* KSrBi2O6 (potassium strontium bismuth oxide) [R3]: r²SCAN cell volume per atom 16.8 Å³ per atom
* GdTiAs (gadolinium titanium arsenide) [I4/mmm]: r²SCAN cell volume per atom 20.7 Å³ per atom
* Mg7Ga4B12 [R3m], no spin: r²SCAN cell volume per atom 11.3 Å³ per atom
* Sr3La4Cu7O21 [R3]: r²SCAN cell volume per atom 11.3 Å³ per atom
* LaSnI (lanthanum tin iodide) [R-3m]: r²SCAN+rVV10 cell volume per atom 37.2 Å³ per atom
* ilmenite AgSbO3 [R-3]: r²SCAN cell volume per atom 13.8 Å³ per atom; vs expt.: AgSbO3 (Fd-3m): volume 13.44 Å³/atom (298 K, diffraction)
* Y5AgSn2 intermetallic [Cmcm]: r²SCAN cell volume per atom 28.3 Å³ per atom
* NaLiTa2O6 [R3]: r²SCAN cell volume per atom 11.3 Å³ per atom
* LaAcAl6 intermetallic [P-6m2]: r²SCAN cell volume per atom 23.5 Å³ per atom
* Ca3In2O6 [C2/m]: r²SCAN cell volume per atom 14.0 Å³ per atom
* orthorhombic BaF2: r²SCAN cell volume per atom 17.9 Å³ per atom; vs expt.: BaF2 (Fm-3m): volume 19.86 Å³/atom (diffraction)
* LiBa2YSi2 (lithium barium yttrium silicide) [P-4m2]: r²SCAN+rVV10 cell volume per atom 29.6 Å³ per atom